Calculated properties

Cu1 Mg4 O5 (space group I4/mmm) by PBEsol -> volume 9 Å³ per atom
α-trilithium nitride, +1% biaxial strain in the (0001) plane by PET-OMAD-S+D3(BJ) (machine-learned potential) -> volume 10 Å³ per atom [measured: unstrained Li3N (P6/mmm): volume 11.36 Å³/atom (diffraction)]
C14 Ge1 Sn1 (space group P-4m2) by RPBE+D3 -> volume 8 Å³ per atom
O8 Si3 Sn1 (space group C2/m), -1% biaxial strain in the (010) plane by rigid-ion Morse (force field) -> volume 9 Å³ per atom
Ga3 In2 N5 (space group R3m) by PBEsol -> volume 13 Å³ per atom
Ba2 Ga1 O6 Ta1 (space group Fm-3m) by SevenNet-l3i5+D3(BJ) (machine-learned potential) -> volume 13 Å³ per atom
Cr1 O6 Se2 (space group P2_1/c) by PBE -> volume 15 Å³ per atom
Cd5 Hg1 S6 (space group P3m1) by r2SCAN+SOC -> volume 25 Å³ per atom
Br1 P1 Sc2 (space group P4/mmm), at 8 GPa by RPBE -> volume 18 Å³ per atom
S4 W1 Zr1 (space group P-3m1) by PBE+D3(BJ) -> volume 19 Å³ per atom
Cr1 O7 Re1 Sr3 (space group I4mm) by PBE+U -> volume 14 Å³ per atom
Ga1 N6 Sc4 Y1 (space group P4mm), +2% uniaxial strain along [001] by SevenNet-l3i5+D3(BJ) (machine-learned potential) -> volume 12 Å³ per atom
Na2Te (disodium telluride) (space group P6_3/mmc) by SevenNet-0 (machine-learned potential) -> volume 28 Å³ per atom [measured: Na2Te (Fm-3m): volume 32.42 Å³/atom (diffraction)]
F5 K2 Na3 (space group I4/mmm) by PET-MAD-S 1.6 (machine-learned potential) -> volume 15 Å³ per atom
CaF2 (space group Fm-3m), -1.5% uniaxial strain along [110] by PBE -> volume 14 Å³ per atom [measured: unstrained CaF2 (Fm-3m): volume 13.59 Å³/atom (298 K, diffraction)]
Al3 As1 N1 P1 (space group P3m1) by CHGNet 0.3.0+D3(BJ) (machine-learned potential) (remark: doubtful: it relaxed to a cell whose proportions differ from the given one's by over 8%) -> volume 17 Å³ per atom
Ga2 Nb3 (space group P4/mbm) by PBEsol -> volume 16 Å³ per atom [measured: volume 16.77 Å³/atom (diffraction)]
fluorite-type vanadium dihydride by PBEsol -> volume 6 Å³ per atom [measured: volume 6.49 Å³/atom (diffraction)]
wurtzite AlN (space group P63mc), +1.6% biaxial strain in the (10-10) plane by PET-MAD-S 1.6+D3(BJ) (machine-learned potential) -> volume 11 Å³ per atom [measured: unstrained AlN (P63mc): volume 10.43 Å³/atom (diffraction)]
Ag2 In1 (space group P6_3/mmc) by r2SCAN -> volume 19 Å³ per atom
C2 Na1 O6 Y1 (space group C2) by PBE -> volume 12 Å³ per atom
Nb2 O10 Ta1 V1 (space group Pm), at 4 GPa by PBEsol -> volume 13 Å³ per atom
NaCl-type lithium iodide, -2% biaxial strain in the (001) plane by MACE-MPA-0+D3(BJ) (machine-learned potential) -> volume 25 Å³ per atom [measured: unstrained LiI (Fm-3m): volume 27.00 Å³/atom (diffraction)]
Ag9 Ni1 Sn3 (space group P31m) by PBE -> volume 19 Å³ per atom
S (space group Pm-3m) by vdW-DF-cx -> volume 17 Å³ per atom [measured: S (Fddd): volume 25.52 Å³/atom (diffraction)]
Hg1 S1 Te5 Zn5 (space group P3m1) by r2SCAN -> volume 28 Å³ per atom
cubic HfO2 (space group Fm-3m) by SevenNet-l3i5+D3(BJ) (machine-learned potential) -> volume 11 Å³ per atom [measured: volume 11.15 Å³/atom (diffraction)]
TaMoP2Cl2 (space group P-6m2), at 2 GPa by PBE+D3(BJ) -> volume 17 Å³ per atom
Cl6 K5 Rb1 (space group C2/m), +2.25% biaxial strain in the (100) plane by PET-MAD-S 1.6 (machine-learned potential) -> volume 33 Å³ per atom
CaV2O6 (space group C2/m) by PBE -> volume 16 Å³ per atom
Mo1 Se3 Te1 V1 (space group P3m1) by rev-vdW-DF2 -> volume 21 Å³ per atom
Mn2 S1 Te1 (space group R3m) by PBE -> volume 26 Å³ per atom